First-principles data

(100)-oriented Y3ZnN surface (space group Cmcm), 7.0 Å thin film
functional: r²SCAN
theoretical E_g: 0.0 eV

Hg5Se2Te3 (space group I-4m2)
functional: r²SCAN
mean atomic volume: 33 Å3/atom

(100)-oriented Mg2LaZn2 surface (space group I4/mmm), 6.5 Å thin film
functional: HSE06
electronic density of states near the Fermi level (within about 0.2 eV): 0.626 states/eV per atom

niobium diselenide (space group Cmcm)
functional: r²SCAN+D3(BJ)
mean atomic volume: 22 Å3/atom
observed: NbSe2 (P-6m2): volume = 22.24 Å³/atom (diffraction)

cubic CaSiO3 perovskite (space group Pm-3m), S substituting for O, 1 in 24
functional: HSE06
theoretical largest spacing between adjacent energy levels near the Fermi level: 4.320 eV
theoretical HOMO-LUMO gap: 4.320 eV

β-Nb2C (space group P-31m), (11-20) surface, 8.1 Å film
functional: r²SCAN
mean nearest-neighbour distance: 2.132 Å
separation of the film's two opposite outermost atomic planes: 6.858 Å
shortest interatomic distance d_min: 2.043 Å

A15 Nb3Si (space group Pm-3n), Sb substituting for Nb, 1 in 24
functional: HSE06
substitutional energy: 0.0 eV

(100)-oriented Ba2Cu2O3 surface (space group C2/m), 19.4 Å thin film
functional: HSE06
CBM depth below vacuum: 1.2 eV

CsRbMgCrH6 (space group P3m1)
functional: LDA
magnetic moment: 0.2 Bohr magnetons per atom

(001)-oriented Sr5Sn2 surface (space group C2/c), 12.6 Å thin film
functional: vdW-DF-C09
remark: doubtful: it includes the strain energy of another functional's geometry
surface energy σ: 0.8 J m⁻²

WMoSe2Te2 (space group Cm)
functional: evGW0@PBEsol
theoretical smallest direct gap: 1.321 eV

Ga7SeN8 (space group Cm), dopants on nearby sites
functional: r²SCAN
theoretical largest spacing between adjacent energy levels near the Fermi level: 1.463 eV
theoretical HOMO-LUMO gap: 1.463 eV

InAl6Sb7 (space group R3m), neutral Sb vacancy (site 6 of 7), 42-atom cell
functional: DD-PBE0
remark: doubtful: the step to a band edge, which was taken from another method's bands, may not hold here
theoretical HOMO-LUMO gap: 0.000 eV

(10-10)-oriented Ti3ZnN surface (space group P63/mmc), 9.8 Å thin film
functional: r²SCAN
workfunction: 4.4 eV

(100)-oriented Zr2Co2Al surface (space group P4/mbm), 3.4 Å thin film
functional: r²SCAN
surface energy σ: 2.0 J m⁻²

Mg8Pd2Sn3 (space group Cmmm)
functional: PBEsol
formation energy per atom: -0.3 eV atom⁻¹

(100)-oriented VBiO3 surface (space group Pnma), 11.2 Å thin film
functional: PBEsol
electronic density of states near the Fermi level (within about 0.2 eV): 0.595 states/eV per atom
spin polarization near the Fermi level: 86.32 %
largest single-site spin moment (m_max): 1.518 Bohr magnetons

HfNb2Ga2 (space group P4/mbm)
functional: PBEsol+DMFT
max. long-lived d moment (PM state): 0.123 Bohr magnetons
largest instantaneous d-electron local moment: 1.749 Bohr magnetons
mass enhancement m*/m: 1.090

(0001)-oriented americium(III) chloride surface (space group P63/m), 4.1 Å thin film
functional: r²SCAN
theoretical E_g: 0.4 eV

(010)-oriented CsPdBr3 surface (space group C2/m), 5.4 Å thin film
functional: HSE06
theoretical E_g: 3.1 eV

(10-10)-oriented Ti6N2O surface (space group P-31m), 13.4 Å thin film
functional: HSE06
remark: doubtful: it includes the strain energy of another functional's geometry
surface energy σ: 2.8 J m⁻²

(11-20)-oriented La3Bi2Te surface (space group P-3m1), 4.6 Å thin film
functional: r²SCAN
surface energy σ: 0.8 J m⁻²

CsLiGeF6 (space group C2)
functional: PBEsol
E_onset (α = 10 μm⁻¹): 7.030 eV
reflectivity R(λ = 589 nm): 3.553 %
RI at 589 nm: 1.464
extinction coefficient κ (λ = 589 nm): 0.000
RI at 193 nm: 1.666
extinction coefficient κ (λ = 193 nm): 0.018

CaSn2P2 (space group R-3m)
functional: rev-vdW-DF2
remark: doubtful
RI at 589 nm: 4.769